First-principles data

[SevenNet-0 (machine-learned potential)] MnFeAlSb (P21): bulk modulus = 101 GPa
[MACE-MPA-0 (machine-learned potential)] R-phase BiFeO3, +1% biaxial strain in the (0001) plane: energy relative to the unstrained cell = 2.275 meV/atom, mean in-plane stress, positive in tension = 2.774 GPa
[revPBE] GaB2As3 (Imm2), +1% biaxial strain in the (001) plane, other dimensions held: hole mass (harmonic mean over directions) = 0.197 m_e, energy relative to the unstrained cell = 2.461 meV/atom, mean in-plane stress, positive in tension = 2.233 GPa
[DFT-PBE] stannite Cu2ZnSnSe4, +0.8% uniaxial strain along [100]: energy relative to the unstrained cell = 0.183 meV/atom, uniaxial stress, positive in tension = 0.326 GPa
[WC] alpha-Ti: density of states within about 0.2 eV of the Fermi level = 1.059 states/eV per atom
[DFT-PBEsol] Se3MoO12 (P4): formation energy = -0.6 eV per atom
[DFT-PBE] MgSO4 (Cmcm), +3.6% shear strain between [010] and [100]: energy relative to the unstrained cell = 1.966 meV/atom, shear stress = 1.516 GPa
[DFT-r2SCAN] Na2TaNbO6 (P4/m), +3% biaxial strain in the (001) plane (remark: doubtful): hole mass (harmonic mean over directions) = 1.667 m_e
[DFT-PBEsol] Cr3Si-type Nb3Pt: lattice constant a = 5.127 Å, density = 11.68 g/cm³, mean distance to the nearest neighbour = 2.639 Å, shortest distance from Nb to its first shell of neighbours = 2.563 Å, longest distance from Nb to its first shell of neighbours = 3.139 Å; vs expt.: a = 5.155 Å, density = 11.5 g/cm³
[DFT-PBE] VNbO4 (Cmmm): volume = 11 Å³ per atom
[DFT-PBE] Pt3Pb2TeS (R3m), +0.75% biaxial strain in the (0001) plane: energy relative to the unstrained cell = 0.208 meV/atom, mean in-plane stress, positive in tension = 0.291 GPa
[LAK] TiO2 (Fd-3m), +2.4% biaxial strain in the (001) plane: energy relative to the unstrained cell = 6.400 meV/atom, mean in-plane stress, positive in tension = 1.650 GPa
[DFT (LDA)] CrVAs2Cl2 (P-6m2) (remark: doubtful): magnetic moment = 0.1 μB per atom
[rigid-ion Morse (force field)] cubic BaTiO3 (Pm-3m) (remark: without LO-TO splitting): highest zone-center phonon = 644 cm⁻¹; vs expt.: BaTiO3 (P4mm): highest zone-centre phonon = 515 cm⁻¹ (single crystal, Raman)
[GFN1-xTB (tight binding)] NbSSe (P63mc), at 1 GPa: volume = 16 Å³ per atom
[PET-OMAD-S (machine-learned potential)] Ni5Ge3 (C2/c), -1% uniaxial strain along [001]: energy relative to the unstrained cell = 0.627 meV/atom, uniaxial stress, positive in tension = -1.624 GPa